Task: estimate the hybrid DFT (HSE06) result for Ga5Sb3Se3 in Pmm2, #25.
Answer: calculated band gap 0.78 eV

Q: What does vdW-DF3-opt2 give for HfZrAsP in P-3m1, #164?
A: The calculated band gap is 0.00 eV.

Task: estimate the hybrid DFT (HSE06) result for the (100) surface plane of MgTi2Pt2 in P4/mbm, #127 (t_film = 3.8 Å).
Answer: calculated band gap 0.00 eV

Task: estimate the hybrid DFT (HSE06) result for a freestanding sheet of HMnCl3 in P-1, #2 (1L) (remark: not the ground state).
Answer: calculated band gap 4.63 eV

Task: estimate the DFT (PBEsol) result for the (110) surface of FeSi in Pm-3m (17.4 Å film).
Answer: calculated band gap 0.00 eV
In experiments on bulk FeSi (B20 cubic chiral, P213), the band gap is 0.06 eV (single crystal, electrical resistivity).

Task: estimate the HSE12s result for the (110) surface of zinc-blende InP in F-43m (10.4 Å film).
Answer: calculated band gap 1.68 eV
Measurements on bulk InP (F-43m) find a band gap of 1.35 eV (300 K).

Task: estimate the hybrid DFT (HSE06) result for the (11-20) surface of Al5PSb4 in R3m (8.5 Å film).
Answer: calculated band gap 1.40 eV

Q: What does hybrid DFT (HSE06) give for NbW3 in Immm?
A: The calculated band gap is 0.00 eV.

Q: What does DFT (PBEsol) give for IrRh3 in Pm-3m, #221?
A: The calculated band gap is 0.00 eV.

Task: estimate the DFT (r2SCAN) result for Y4ScSe4 in I4/m, #87.
Answer: calculated band gap 0.00 eV

Q: What does DFT (PBEsol) give for BaMg5Pt2 in Immm, #71?
A: The calculated band gap is 0.00 eV.

Q: What does HSEsol give for the (100) surface plane of MgHg2Te3 in Imm2, #44 (t_film = 9.2 Å)?
A: The calculated band gap is 1.78 eV.

Task: estimate the hybrid DFT (HSE06) result for the (010) surface plane of LiO3 in Imm2, #44 (t_film = 7.5 Å).
Answer: calculated band gap 0.00 eV

Task: estimate the hybrid DFT (HSE06) result for Hf4Co2SnSb in P-1, #2.
Answer: calculated band gap 0.00 eV

Task: estimate the hybrid DFT (HSE06) result for the (001) surface plane of Cs2IrOCl5 in Cmcm, #63 (t_film = 12.9 Å).
Answer: calculated band gap 2.65 eV

Task: estimate the HISS result for a (10-10) film of Mo2GaC (about 8 Å thick, with In for the outermost Ga).
Answer: calculated band gap 0.00 eV